formula, space group, system, method, result, experiment
Y2CI, No. 194, -, r²SCAN+rVV10, volume per atom 22 Å3/atom, -
SrIn2Se4, No. 97, -, r²SCAN+rVV10, volume per atom 29 Å3/atom, -
Al3V(OH)12, No. 1, pair: Al V, a learned potential, "lowest energy to swap two atoms with a machine-learned force field (MLFF-optimized cells, not reoptimized by DFT) -0.02 eV; E(lowest other ordering) − E(crystal) from an ML potential (ML-relaxed cells without DFT relaxation, smallest cells only unless clearly negative in another) -1 meV/atom", -
SrSnSe2, P21/m, -, vdW-DF-cx, magnetic moment 0.0 μB/atom, -
BeB2C2, No. 57, no spin, DFT-PBE, theoretical density 2.31 g/cm3; crystal binding energy relative to isolated atoms 6.46 eV/atom; Fermi-level density of states 0.03 per eV per atom, -
CsCuNpSe2S, No. 63, -, DFT-r2SCAN, volume per atom 28 Å3/atom, -
Ba2ScAlTe4Se, No. 36, -, r²SCAN+rVV10, volume per atom 34 Å3/atom, -
AgZnVO4, No. 7, -, DFT-r2SCAN, theoretical density 4.52 g/cm3; crystal binding energy relative to isolated atoms 4.70 eV/atom, -
LiLuGe2O6, P-31c, -, DD-r²SCANH with spin-orbit coupling, offset of the lowest direct gap above the band gap computed with DD-r²SCANH 0.03 eV, -
Hf5Ni12, I-4m2, -, DFT-r2SCAN, theoretical density 11.30 g/cm3; energy above the convex hull of competing phases 134 meV/atom; crystal binding energy relative to isolated atoms 5.52 eV/atom; Fermi-level density of states 0.57 per eV per atom, -
Ac2CuFeO6, R-3, -, r²SCAN+U, maximum local magnetic moment 3.73 Bohr magnetons; magnetization 0.28 T, -
Ti2VN3, No. 71, -, DFT-PBE, magnetic moment 0.0 μB/atom, -
Sr5Au2O8, No. 139, -, DFT-r2SCAN, calculated VBM–CBM gap 2.1 eV, -
KSnAs, No. 186, -, rev-vdW-DF2, magnetic moment 0.0 μB/atom, -
CuNiO2, No. 141, -, DFT-r2SCAN, maximum local magnetic moment 1.55 Bohr magnetons; magnetization 0.00 T, -
alpha-lanthanum sulfide, -, no spin, DFT-PBE, heat of formation -2.2 eV/atom, "La2S3 (rhomb, Pnma): formation enthalpy -1184.1 kJ/mol (298 K)"
PaNiSi, No. 187, -, DFT-r2SCAN, maximum local magnetic moment 0.36 Bohr magnetons; magnetization 0.14 T; magnitude of the spin polarization at the Fermi level 23 %; magnetic energy difference ΔE = E_other − EFM (lowest-energy other order) 8 meV per magnetic atom, -
RbCrICl2, No. 7, -, r²SCAN+U, theoretical density 3.61 g/cm3; energy above the convex hull of competing phases 63 meV/atom, -
Ni2MnSe2, No. 71, -, DFT-r2SCAN, heat of formation -0.2 eV/atom, -
Ba2Gd3H13, No. 1, -, DFT-PBE, maximum local magnetic moment 6.80 Bohr magnetons; magnetization 0.36 T; magnetic energy difference ΔE = E_other − EFM (lowest-energy other order) -1 meV per magnetic atom, -
CePt3Si, No. 99, -, DFT-r2SCAN, magnetic moment 0.2 μB/atom, -
NaNdSe2, No. 227, -, DFT-PBE, theoretical density 4.85 g/cm3, -
K3Mo6Te6F, No. 187, -, r²SCAN+rVV10, B0 24 GPa, -
MgGe(BO3)2, No. 163, start: r²SCAN, G0W0@r²SCAN, smallest direct energy gap from single-shot GW with r²SCAN orbitals and eigenvalues 7.16 eV; direct QP gap minus fundamental QP gap (G_0W_0 from r2SCAN) 0.00 eV, -
silver metaphosphate, No. 91, -, DFT-PBE, volume per atom 26 Å3/atom, AgPO3 (P21/c): volume 13.11 Å³/atom (diffraction)
BaCaTc2O6, No. 155, -, DFT-HSE06, maximum local magnetic moment 1.60 Bohr magnetons; magnetization 0.00 T; magnetic energy difference ΔE = E_other − EFM (lowest-energy other order) -292 meV per magnetic atom, -
Ag2HgS2, No. 12, -, r²SCAN+D4, theoretical density 6.92 g/cm3, "Ag2HgS2 (imiterite, P21/c): density 7.85 g/cm³"
NiSeO4, Cmcm, -, a study of an altermagnet's splitting in HSE06 (with r²SCAN+U's k-mesh correction), average altermagnetic spin splitting (HSE06) 0.022 eV, -
Mn5(AsF6)2F18, No. 2, -, r²SCAN+U, magnetic moment 0.0 μB/atom, -
CaBe(OH)4, No. 9, -, DFT-r2SCAN, volume per atom 8 Å3/atom, -
VFe5Si2, No. 123, -, DFT-r2SCAN, maximum local magnetic moment 2.77 Bohr magnetons; magnetization 0.00 T; magnitude of the spin polarization at the Fermi level 0.0 %; magnetic energy difference ΔE = E_other − EFM (lowest-energy other order) -30 meV per magnetic atom, -
Y2ScCu3Al3, No. 38, -, DFT-r2SCAN, elastic shear modulus 50 GPa; E 126 GPa, -